Q: What does PBEsol give for NiMn2As (space group F-43m)?
A: The volume is 12 Å³/atom.

Task: estimate the r²SCAN+D3(BJ) result for AsP3 (space group Cm).
Answer: volume 22 Å³/atom

Task: estimate the WC result for Ti4ZrHfN6 (space group Cm).
Answer: volume 10 Å³/atom

Task: estimate the PBEsol result for B2 RuV.
Answer: volume 13 Å³/atom
In experiments on it, the volume is 13.37 Å³/atom (diffraction).

Q: What does PBEsol give for ScGaO3 (space group R3c)?
A: The volume is 11 Å³/atom.

Task: estimate the HISS result for Pt6CuAgZn (space group Fmm2).
Answer: volume 15 Å³/atom

Task: estimate the r²SCAN result for Ta4NbMo5 (space group P4/mmm).
Answer: volume 17 Å³/atom

Q: What does MS-B86bl give for Mg2CdY3PtCu2 (space group Amm2)?
A: The volume is 22 Å³/atom.

Q: What does PET-OMat-S (machine-learned potential) give for Ni2CuAl4 (space group I4/mmm)?
A: The volume is 14 Å³/atom.

Task: estimate the PBEsol result for NaCd2InS4 (space group Cm).
Answer: volume 26 Å³/atom

Q: What does r²SCAN+rVV10 give for CdCo2Si (space group Cmmm)?
A: The volume is 12 Å³/atom.

Task: estimate the rVV10 result for ordered PtS0.5SeTe0.5 (space group P2_1).
Answer: volume 25 Å³/atom

Q: What does r²SCAN give for Sn2Cu (space group Fm-3m)?
A: The volume is 22 Å³/atom.

Q: What does PBEsol give for Zn3STeSe (space group Cc)?
A: The volume is 23 Å³/atom.

Task: estimate the PBEsol result for ordered Mg0.5Zn1.5GeO4 (space group R-3m).
Answer: volume 10 Å³/atom

Task: estimate the r²SCAN result for Hg2Mg2CsAs3 (space group Pmmm).
Answer: volume 27 Å³/atom